Computed values

r2SCAN+D4 run on ordered InSe₀.₅S₀.₅, isolated sheet (remark: doubtful) finished: electron affinity χ = 4.3 eV
DFT-r2SCAN run on rutile WO2 (space group P42/mnm) finished: mean atomic volume = 11 A^3/atom; vs measured: WO2 (P21/c): volume 11.09 Å³/atom (diffraction)
DFT-PBE run on Pb₂HfSnO₆ (space group P4/mmm), external pressure of 5 GPa finished: calculated band gap Eg = 2.5 eV
DFT-PBE run on NbBi (space group I41md), +1.6% biaxial strain in the (001) plane, other dimensions held (remark: without LO-TO splitting) finished: highest Γ-point phonon frequency = 187 1/cm
GLLB-SC run on ordered Ge₁.₅Si₁.₅N₄ (space group Imm2), -2% equibiaxial strain in (001) finished: harmonic average of the effective mass of holes over crystal directions = 1.087 m_e
DFT-PBEsol run on cesium tetrabromomercurate (space group P2₁), lattice parameters set to Cs₂HgI₄ values finished: average nearest-neighbor distance = 2.930 Å, d_avg (Br site to first-shell neighbours) = 2.642 Å
SCAN run on KH₂PO₃Te (space group Cm), +1.2% [010] uniaxial strain finished: average electron effective mass = 0.65 m_e
DFT (LDA) run on Cs2InGaSe4 (space group I-42m) finished: mean atomic volume = 30 A^3/atom
DFT-PBEsol run on sodium magnesium fluoride (space group Pm3̄m) finished: ΔHf = -3.2 eV/atom; vs measured: NaMgF3 (Pnma): formation enthalpy -1716 kJ/mol, or -3.557 eV/atom (298 K)
MEAM (force field) run on Mn₂Fe₃ (space group C2/m) finished: isotropic shear modulus μ (Hill approximation) = 73.92 GPa, E_VRH = 190.4 GPa, Poisson's ratio (Hill) = 0.288, longitudinal acoustic velocity (polycrystalline average) = 5.676 km/s, isotropic aggregate VS = 3.097 km/s, Debye characteristic temperature from elastic data = 449.7 K
PBE+U run on Fe₄GeO₈ (space group P1̄) finished: net spin moment = 0.0 μ_B/atom
rev-vdW-DF2 run on FeTaTe₄ (space group P2/m) finished: D(E) averaged from about 0.2 eV below to about 0.2 eV above EF = 0.515 states/eV per atom, degree of spin polarisation around EF = -33.65 %, largest on-site spin moment = 0.752 μB
DFT-PBEsol run on FePdNi2 (space group Pmm2), +0.75% shear strain between [010] and [100] finished: average nearest-neighbor distance = 2.496 Å, shortest bond length from Ni to its first coordination sphere = 2.444 Å, maximum distance from Ni to its first-shell neighbors = 2.672 Å
PET-OMat-S (machine-learned potential) run on WSiC2 (space group P3m1), -1% biaxial strain in the (0001) plane finished: mean atomic volume = 12 A^3/atom
PBE+U run on Sr₆Co₂Rh₃O₁₅ (space group R32) finished: ΔHf = -2.2 eV/atom
DFT-r2SCAN run on Ni₃Co₃Al₂ (space group P6̄m2), lattice parameters set to Ir₃Co₃Al₂ values finished: calculated band gap Eg = 0.0 eV
DFT-PBEsol run on YNbO4 (space group P-4m2), at 8 GPa finished: harmonic average of the effective mass of holes over crystal directions = 1.376 m_e
GW (G0W0 from PBE) run on Hf₂PtS₄Se₂ (space group P3̄m1) finished: calculated lowest direct bandgap = 1.879 eV
GFN1-xTB (tight binding) run on GeSi₂N₄ (space group Pm), +0.8% equibiaxial strain in (001) finished: harmonic average of the effective mass of holes over crystal directions = 1.946 m_e, ΔE vs. the undeformed cell = 1.234 meV atom⁻¹, mean biaxial stress (tension positive) = 2.158 GPa
DFT-PBEsol run on Ca₂AgSn (space group Amm2), +1.2% equibiaxial strain in (100) finished: mean atomic volume = 28 A^3/atom
DFT-PBEsol run on Na₂AgBiSb₂ (space group P4̄m2) finished: ΔHf = -0.1 eV/atom
DFT-PBEsol run on Li₅AgCl₆ (space group P3̄m1), -3% [11̄00] uniaxial strain finished: cell length a = 3.542 Å, c-axis length = 18.13 Å, ρ = 2.939 g/cm^3, average nearest-neighbor distance = 2.511 Å, shortest bond length from Cl to its first coordination sphere = 2.489 Å, maximum distance from Cl to its first-shell neighbors = 2.738 Å
DFT-PBE run on SnGe3O4 (space group Pm) finished: average electron effective mass = 0.58 m_e
WC run on orthorhombic tridymite (SiO2) (space group C2221) finished: mean atomic volume = 14 A^3/atom; vs measured: volume 15.08 Å³/atom (diffraction)
DFT-PBEsol run on LaNiSi (space group I4₁md), -3% equibiaxial strain in (001) finished: D(E) averaged from about 0.2 eV below to about 0.2 eV above EF = 0.762 states/eV per atom
PBE+D3(BJ) run on TaMoSe4 (space group P-6m2) finished: bulk modulus = 53 GPa
DFT-r2SCAN run on LuScSi₂O₇ (space group C2) finished: average electron effective mass = 2.17 m_e
DFT (LDA) run on Mg3GaN (space group Pm-3m) finished: mean atomic volume = 15 A^3/atom
HSE06@PBE run on boron nitride (space group P6̄m2), +4.5% equibiaxial strain in (0001) finished: calculated lowest direct bandgap = 5.484 eV; vs measured: BN (hexagonal (layered), P63/mmc): smallest direct gap 6.42 eV (film, 300 K, photocurrent excitation spectroscopy)
SevenNet-0 (machine-learned potential) run on Ba₂TiRuO₆ (space group Pmm2) (remark: without LO-TO splitting) finished: highest Γ-point phonon frequency = 568 1/cm
DFT-PBE run on LaRu₂As₂ (space group I4/mmm) finished: D(E) averaged from about 0.2 eV below to about 0.2 eV above EF = 0.530 states/eV per atom, intraband plasma frequency ωp (isotropic average) = 4.050 eV, bare in-plane plasma frequency ωp,ab = 3.163 eV, intraband plasma frequency ωp (E ∥ c) = 5.402 eV, bulk resistivity × MFP, directional mean = 15.01 10⁻¹⁶ Ω m², bulk resistivity × MFP, basal plane = 23.50 10⁻¹⁶ Ω m²
WC run on octalithium plumbate (space group R3̄), +0.8% [0001] uniaxial strain finished: average electron effective mass = 0.62 m_e